Calculated properties

crystal  symmetry  system  experiment  functional  remark  result
CrWB<sub>4</sub>  P-6m2  -  -  DFT-PBE  -  density of states N(E) averaged over approximately E<sub>F</sub> ± 0.4 eV 0.360 states/eV per atom
Pd4GeSi  P-6m2  -  -  DFT-r2SCAN  -  cell volume per atom 15 Å3/atom
FeCoB<sub>2</sub>  Pmn2<sub>1</sub>  -  -  DFT (LDA)  doubtful: it includes the strain energy of another functional's geometry  formation energy per atom -0.4 eV/atom
pyrite-type tin dioxide  -  -  SnO2 (P42/mnm): volume 11.91 Å³/atom (diffraction)  DFT-PBE  -  cell volume per atom 12 Å3/atom
Sc2InAlO6  R3  -  -  MACE-MPA-0 (machine-learned potential)  -  formation energy per atom -3.0 eV/atom
TaVS<sub>5</sub>  I4mm  at 0.5 GPa  -  DFT-PBE  -  density of states N(E) averaged over approximately E<sub>F</sub> ± 0.2 eV 0.590 states/eV per atom
Au<sub>3</sub>InGa<sub>2</sub>C<sub>3</sub>  P-62m  -  -  DFT-PBE  doubtful: it includes the strain energy of another functional's geometry  formation energy per atom 0.6 eV/atom
HgZnS2  R3m  on the lattice of HgZnSe2  -  B3LYP  -  calculated lowest direct band-gap energy E<sub>dir</sub> 1.467 eV
SnSb<sub>2</sub>S<sub>2</sub>Te<sub>2</sub>  R3m  -  -  rev-vdW-DF2  -  a-axis length 4.161 Å; c-axis lattice parameter 39.23 Å; mass density 5.773 g/cm3; mean nearest-neighbour (NN) spacing 2.871 Å; shortest S–neighbor distance in the first coordination shell 2.741 Å; longest center-to-vertex distance in the S coordination polyhedron 3.148 Å
ordered Hf<sub>0.625</sub>Ti<sub>0.375</sub>N  C2/m  -  -  MACE-MPA-0 (machine-learned potential)  -  bulk modulus B<sub>0</sub> 262 GPa
PtNiSi<sub>2</sub>  Pmn2<sub>1</sub>  +0.5% uniaxial strain along [010]  -  DFT-PBEsol  -  density of states N(E) averaged over approximately E<sub>F</sub> ± 0.2 eV 0.263 states/eV per atom; strain energy per atom 0.189 meV/atom; σ (uniaxial, tension positive) 0.914 GPa
WN  P63mc  -  WN (phase not stated): density 15940 kg/m³  DFT-PBEsol  -  a-axis length 2.886 Å; c-axis lattice parameter 6.412 Å; mass density 14.20 g/cm3; mean nearest-neighbour (NN) spacing 1.990 Å; shortest N–neighbor distance in the first coordination shell 1.990 Å; longest center-to-vertex distance in the N coordination polyhedron 2.063 Å